## ruthenium(IV) oxide (space group P42/mnm), +1% isotropic strain within the (001) plane
MACE-MPA-0 (machine-learned potential) results
volume: 11 Å³/atom
expt.: unstrained RuO2 (P42/mnm): volume = 10.46 Å³/atom (diffraction)

## WZ gallium(III) arsenide
GFN1-xTB (tight binding) results
volume: 24 Å³/atom
expt.: GaAs (F-43m): volume = 22.59 Å³/atom (diffraction)

## zincblende boron phosphide
LDA results
volume: 11 Å³/atom
expt.: volume = 11.68 Å³/atom (diffraction)

## argutite (germania), -0.75% isotropic strain within the (001) plane
rigid-ion Morse (force field) results
volume: 9 Å³/atom
expt.: unstrained GeO2 (P42/mnm): volume = 9.21 Å³/atom (diffraction)

## rocksalt quicklime, +1.2% isotropic strain within the (001) plane
r2SCAN results
volume: 14 Å³/atom
expt.: unstrained CaO (Fm-3m): volume = 13.91 Å³/atom (diffraction)

## ordered AlSe0.5S0.5 (space group R3m)
LDA results
volume: 22 Å³/atom

## HfSiC2 (space group P-4m2), -1% biaxial strain in the (001) plane
rSCAN results
volume: 13 Å³/atom

## CaPt5 (space group P6/mmm)
PET-OMAD-S (machine-learned potential) results
volume: 18 Å³/atom

## marcasite-type As2Os
PET-OMAD-S+D3(BJ) (machine-learned potential) results
volume: 16 Å³/atom
expt.: volume = 16.82 Å³/atom (diffraction)

## C4HfNb3 (space group Pm-3m)
PBEsol results
volume: 11 Å³/atom

## C (space group Fd-3m), at 3 GPa
LCBOP (force field) results
volume: 6 Å³/atom
expt.: C (Fd-3m) at ambient pressure: volume = 5.67 Å³/atom (323 K, diffraction)

## cristobalite-type boron arsenate
PBE results
volume: 12 Å³/atom
expt.: volume = 11.26 Å³/atom (diffraction)

## beta-cristobalite silicon dioxide (space group I-42d), -1.5% isotropic strain within the (001) plane
PBEsol results
volume: 15 Å³/atom
expt.: unstrained SiO2 (P3221): volume = 12.56 Å³/atom (diffraction)

## rocksalt barium selenide (space group Fm-3m)
PBEsol results
volume: 35 Å³/atom
expt.: volume = 35.94 Å³/atom (diffraction)

## Sr3CaS4 (space group Pm-3m)
PET-MAD-S 1.6 (machine-learned potential) results
volume: 27 Å³/atom

## PbTiS3 (space group P4mm)
r2SCAN results
volume: 24 Å³/atom

## AgAlCu (space group P3m1)
PBEsol results
volume: 15 Å³/atom

## antifluorite sodium sulphide
PBEsol results
volume: 23 Å³/atom
expt.: volume = 23.39 Å³/atom (diffraction)

## beta-magnesium silicide
PET-MAD-S 1.6 (machine-learned potential) results
volume: 21 Å³/atom
expt.: volume = 21.34 Å³/atom (diffraction)

## half-Heusler NiSbY, uniaxially strained by +3% along [001]
LDA results
volume: 20 Å³/atom
expt.: unstrained NiSbY (F-43m): volume = 20.96 Å³/atom (diffraction)

## lithia (space group Fm-3m), +1.2% isotropic strain within the (111) plane
PBE+D3 results
volume: 8 Å³/atom
expt.: unstrained Li2O (Fm-3m): volume = 8.23 Å³/atom (diffraction)

## N2SiTi (space group P4/nmm)
PBEsol results
volume: 9 Å³/atom

## diamond cubic Si (space group Fd-3m)
LDA results
volume: 20 Å³/atom
expt.: volume = 20.02 Å³/atom (298 K, diffraction)

## AuGeSc (space group P63mc), -1% isotropic strain within the (0001) plane
PET-OMAD-S (machine-learned potential) results
volume: 18 Å³/atom
expt.: unstrained AuGeSc (P63mc): volume = 18.34 Å³/atom (diffraction)

## zincblende cadmium telluride (space group F-43m), uniaxially strained by +1.5% along [001]
PBE results
volume: 36 Å³/atom
expt.: unstrained CdTe (F-43m): volume = 34.01 Å³/atom (diffraction)

## CsAu (space group Pm-3m), +2.4% biaxial strain in the (110) plane
SevenNet-0+D3(BJ) (machine-learned potential) results
volume: 40 Å³/atom
expt.: unstrained CsAu (Pm-3m): volume = 38.71 Å³/atom (diffraction)

## CS3Zn (space group R-3c)
PBEsol results
volume: 17 Å³/atom

## Al5MoRhW (space group P4/mmm)
PBEsol results
volume: 15 Å³/atom

## Al3Pt2 (space group P-3m1)
LAK results
volume: 16 Å³/atom

## hcp hafnium, at 1 GPa
CHGNet 0.3.0 (machine-learned potential) results
volume: 22 Å³/atom
expt.: Hf (P63/mmc) at ambient pressure: volume = 22.35 Å³/atom (diffraction)

## CdY (space group Pm-3m)
r²SCAN+rVV10 results
volume: 26 Å³/atom
expt.: volume = 25.72 Å³/atom (diffraction)

## CNbW (space group P4/nmm)
PET-MAD-S 1.6 (machine-learned potential) results
volume: 13 Å³/atom